First-principles data

formula	space group	case	method	remark	result	experiment
TaRe2S5Se	-	freestanding sheet, in-plane uniaxial ε = +2.4%, ⊥ shortest lattice translation	GGA-PBE	-	lateral strain ε_lat (in-plane) -0.773 %	-
HfTi3O8	P2/m	-1.5% biaxial strain in the (100) plane, other dimensions held	DFT-LDA	-	computed energy band gap 2.03 eV	-
chromium tin nitride (Cr3SnN)	R-3m, #166	(11-20) in-plane biaxial strain of -1%	CHGNet 0.3.0 (machine-learned potential)	-	ΔE vs. the undeformed cell 1.120 meV/atom; average in-plane stress (σxx + σyy)/2 (tensile > 0) -1.448 GPa	-
intermetallic Ti2MoCu3	P3m1, #156	under an applied pressure of 15 GPa	SevenNet-0 (machine-learned potential)	-	volume per atom 12.8 A^3/atom	-
calcium chromium chloride (CaCrCl5)	C2/c, #15	lattice parameters set to CaTiCl5 values	GGA-PBEsol	doubtful	hole conductivity effective mass (directional harmonic mean) 3.303 m0	-
cadmium iron oxide (CdFe2O4)	I4_1/amd, #141	-	GGA-PBE	doubtful: it includes the strain energy of another functional's geometry	ΔHf -1.21 eV atom⁻¹	CdFe2O4 (Fd-3m): formation enthalpy -1069.8 kJ/mol
titanium selenide (TiSe2)	P4_2/nmc, #137	under an applied pressure of 4 GPa	PET-MAD-S 1.6 (machine-learned potential)	-	volume per atom 20.8 A^3/atom	TiSe2 (P-3m1) at ambient pressure: volume 21.80 Å³/atom (diffraction)
CuFeH4	Cmmm	-	GGA-PBEsol	-	ΔHf 0.17 eV atom⁻¹	-
manganese sulfide (MnS)	P6_3/mmc, #194	-	revPBE	not the ground state; doubtful: it relaxed to a cell whose proportions differ from the given one's by over 8%	density of states at the Fermi level 0.696 states/eV per atom; average vF 3.320 10⁵ m/s; spin polarisation near the Fermi level 31.67 %; largest local magnetic moment (spin contribution) 4.104 μB	MnS (α, Fm-3m): ordered moment 5 μB (for Mn, low temperature, neutron diffraction)
zirconium titanium vanadium carbide (Zr2TiVC4)	Pmmm, #47	ε_[100] = +2%, uniaxial	SevenNet-l3i5 (machine-learned potential)	-	volume per atom 11.7 A^3/atom	-
ordered Sn0.5Si0.125Ge0.375	P3m1, #156	biaxially strained by +3% in the (0001) plane, cell otherwise fixed	GGA-PBEsol	-	average nearest-neighbor distance 2.609 Å; distance from germanium to the closest atom in its first coordination shell 2.485 Å; maximum first-shell Ge–neighbour separation r_max 2.691 Å	-
ordered AlP0.875As0.125	R3m, #160	(0001) in-plane biaxial strain of +0.75%	GGA-PBE	-	lattice parameter a 3.942 Å; unit-cell edge length c 76.39 Å; calculated density 2.460 g/cm^3; average nearest-neighbor distance 2.390 Å; distance from arsenic to the closest atom in its first coordination shell 2.441 Å; maximum first-shell As–neighbour separation r_max 2.475 Å	-
intermetallic Fe2PtPd3Ni2	Amm2, #38	-	LAK	-	computed energy band gap 0.00 eV	-
Al4AsN3	Cm, #8	-	r2SCAN+D4	-	electronic density of states near the Fermi level (within about 0.2 eV) 0.025 states/eV per atom	-
Ge3Si3N8	R-3m	+1.5% biaxial strain in the (0001) plane	SevenNet-0 (machine-learned potential)	-	ΔE vs. the undeformed cell 8.160 meV/atom; average in-plane stress (σxx + σyy)/2 (tensile > 0) 8.847 GPa	-
Mn2AsPS6	-	freestanding sheet, biaxially strained in plane by +3%	r²SCAN	-	net magnetic moment μ 0.80 Bohr magnetons per atom	-
Al7As3PSb3	P1, #1	-	PET-OMat-S+D3(BJ) (machine-learned potential)	-	ΔHf -0.26 eV atom⁻¹	-
ordered AlP0.25As0.75	Pmm2, #25	(001) in-plane biaxial strain of +3%	DFT-LDA	-	CBM effective mass 0.35 m0	-
vanadium nitride (V4N)	Pm-3m, #221	-	PET-MAD-S 1.6 (machine-learned potential)	-	bulk modulus 209 GPa	-
Ru2Si3	Pbcn	+1.8% shear strain between [001] and [100]	SevenNet-0+D3(BJ) (machine-learned potential)	-	ΔE vs. the undeformed cell 0.853 meV/atom; tangential stress 1.120 GPa	-
skutterudite EuOs4Sb12	-	-	GGA-PBE	-	net magnetic moment μ 0.36 Bohr magnetons per atom	saturation moment per atom 0.353 μB (filled skutterudite, single crystal, printed per Eu)
Pb3Ge2Si	P3m1	-	LAK	-	volume per atom 33.8 A^3/atom	-
MgZn3O4	I-42m	-1.5% biaxial strain in the (100) plane	HSE06@PBE	-	computed smallest direct gap 2.992 eV	Mg0.25Zn0.75O (alloy, wurtzite, P63mc): band gap 3.8 eV (film, 300 K, optical absorption)
8H-SiC	-	ε_[1-100] = +1.6%, uniaxial	Tersoff (force field)	-	volume per atom 10.2 A^3/atom	unstrained SiC (8-layer polytype, P63mc): volume 10.34 Å³/atom (diffraction)